Simulation summary

| Formula | Space group | System | Theory | Remark | Result | expt. |
|---|---|---|---|---|---|---|
| monoclinic Co2O3 | C2/m | - | r2SCAN+rVV10 | - | net moment 0.00 μB per atom | - |
| monoclinic CuRb4O4 | C2/m | - | r2SCAN meta-GGA | - | density 4.30 g/cm³; cohesive energy 3.13 eV/atom | - |
| trigonal AlGeSe | P-3m1 | - | HSE06 hybrid DFT | - | calculated least direct gap 1.42 eV | - |
| hexagonal BeLiP | P63mc | - | r2SCAN meta-GGA | - | calculated band gap 1.84 eV | - |
| orthorhombic DySBr | Pmmn | - | G₀W₀@r2SCAN | 4f levels left out | least direct gap by G0W0 from r2SCAN 4.64 eV; excess of the least direct gap over the band gap by G0W0 from r2SCAN 0.00 eV | - |
| monoclinic LuSiO2N | P21 | - | r2SCAN meta-GGA | - | net moment 0.00 μB per atom | - |
| monoclinic RbBS3 | P21/c | - | r2SCAN meta-GGA | - | net moment 0.00 μB per atom | - |
| monoclinic TcAc2NiO6 | P21/c | - | r2SCAN+U | - | volume 13.0 Å³ per atom | - |
| orthorhombic AgSrNaC4 | Cmcm | - | r2SCAN meta-GGA | - | energy of formation 0.18 eV per atom | - |
| tetragonal Mn2BaS2 | I4/mmm | - | DFT (PBE) | - | density 5.54 g/cm³; energy above competing phases 242 meV/atom; cohesive energy 4.06 eV/atom; states at Fermi level 0.41 per eV per atom | - |
| orthorhombic CsPO3 | Pnma | - | r2SCAN meta-GGA | - | energy of formation -2.44 eV per atom | CsPO3 (P21/c): formation enthalpy -1241 kJ/mol, or -2.573 eV/atom (298.15 K, National Bureau of Standards evaluation) |
| monoclinic Al5Ca4B11O28 | P2 | - | DD-r2SCANH | - | calculated band gap 8.78 eV | - |
| Rb2MoO2S2 | C2/c | - | r2SCAN+rVV10 | - | volume 24.5 Å³ per atom | - |
| tetragonal PdTa2B2 | P4/mbm | - | DFT (PBE) | - | volume 12.2 Å³ per atom | - |
| orthorhombic FeKO2 | P212121 | element: Fe | PBEsol+U+V (U and V by linear response) | - | largest moment of an atom by PBEsol+U+V 3.58 μB | - |
| tetragonal Co4CaAs3 | P4/mmm | - | DFT (PBE) | - | volume 15.3 Å³ per atom | - |